Computed values

According to PBEsol, ordered Ge$_{0.25}$Si$_{0.75}$O$_{2}$ in C2/m (+0.5% (100) biaxial strain) has a volume of 8.3 Å³ per atom.
At the MACE-MPA-0 (machine-learned potential) level, NiCu in Pmmn (+0.75% biaxial strain in the (001) plane) shows a volume of 11.4 Å³ per atom.
According to PBEsol, galena (PbS) (-1.5% uniaxial deformation along [001]) has a volume of 25.4 Å³ per atom. In experiments on unstrained PbS (Fm-3m), the volume is 25.86 Å³/atom (120 K, diffraction).
According to PBEsol, K$_{3}$B$_{2}$Nb$_{3}$O$_{12}$ in P31m has a volume of 13.2 Å³ per atom. In the lab, K3B2Nb3O12 (P31m) shows a volume of 13.16 Å³/atom (diffraction).